DFT (PBEsol) predicts that a neutral H interstitial (H_i) in sodium gallate in R-3m (28-atom simulation cell) has a greatest distance moved by any host atom of 0.333 Å.

DFT-LDA predicts that C substituting for N (next to 2 Al, 1 In and 3 Sc) in Sc3In2AlN6 in C2/m (16.7% C) has a cell parameter a of 16.54 Å, a unit-cell parameter b of 3.176 Å, a lattice parameter c of 5.377 Å, an average distance from the dopant site to its 6 nearest neighbors of 2.236 Å and a relative change in volume per atom of 1.958 %.

PET-OMat-S (machine-learned potential) gives the (1 1 1) surface plane of cesium hexachloroiridate(IV) in Fm-3m (d_slab = 5.8 Å) a surface energy per unit area of 0.1 J m-2.

HSE06 hybrid DFT predicts that the (11-20) surface of CuPt-ordered In2PAs in R3m (6.3 Å film) has a theoretical direct band gap of 1.403 eV.

DFT (PBEsol) gives the (11-20) surface of BeTiB in P-6m2 (9.8 Å film) (remark: doubtful: it includes the strain energy of another functional's geometry) a surface energy per unit area of 3.5 J m-2.

PBE0@PBE gives a slab model of the (010) surface of Zn2MgS3 (≈12-Å-thick layer, film plane {110} in the underlying cubic frame, outermost S exchanged for Te) a theoretical band gap of 2.8 eV.

MACE-MPA-0 (machine-learned potential) gives a neutral O interstitial in Na2Be3S4 in P-6m2 (27-atom cell, from the pure elements) a defect formation energy of -2.6 eV.

DFT (PBE) gives ZnMg5O6 in P31m a density of 3.212 g/cm3, an average nearest-neighbor distance of 1.988 Å, a cell parameter a of 5.718 Å, a lattice parameter c of 5.165 Å, a Zn–neighbour distance averaged over the 4 closest atoms of 2.016 Å and a Mg–neighbour distance averaged over the 4 closest atoms of 1.991 Å.

DFT (PBE) gives the (10-10) surface plane of FeCo in R-3m (d_slab = 3.6 Å) (remark: doubtful: it includes the strain energy of another functional's geometry) a surface energy per unit area of 2.7 J m-2.

MS2 gives the (0001) surface plane of hcp copper (d_slab = 22.7 Å) a density of states N(E) averaged over approximately EF ± 0.2 eV of 0.341 states/eV per atom.

r2SCAN meta-GGA predicts that a neutral Se interstitial in rock-salt SrSe in Fm-3m (32-atom cell) has a theoretical largest energy gap near the Fermi level of 2.380 eV and a theoretical ε(lowest unoccupied) − ε(highest occupied) of 2.380 eV. Experimentally, undoped SrSe (Fm-3m) has a band gap of 3.81 eV (single crystal, optical spectra).

r2SCAN meta-GGA gives neutral antisite Sb on the Ru sublattice (Sb_Ru) in marcasite-type ruthenium diantimonide in Pnnm ((001) biaxial strain ε = +0.8%, 24-atom cell, Ru-rich limit) (remark: doubtful: it includes the strain energy of another functional's geometry) a defect formation energy of 3.8 eV.

DFT (PBEsol) predicts that B2AsN in Cm has an ω_max(Γ) of the simulation cell of 1034 cm⁻¹ and a ΔE_mix vs. P63mc BAs and P63mc BN of 496.1 meV atom⁻¹.

DFT (PBEsol) predicts that the (1 0 1) surface plane of Zn2BaP2 in I4/mmm (d_slab = 3.8 Å) has an average nearest-neighbor distance of 2.482 Å, a vertical distance between the film's topmost and bottommost nuclei of 2.262 Å and a shortest nearest-neighbor distance of 2.325 Å.

DFT (PBEsol) gives the (110) surface of zinc-blende SiGe in F-43m (7.9 Å film, hydrogen-capped) (remark: doubtful: it includes the strain energy of another functional's geometry) an excess energy per unit surface area vs. the bulk and free H2 molecules of 0.252 J m-2.

DFT-LDA predicts that Cu4Sc3Y in Im-3m has an atomic volume of 17 Å^3/atom.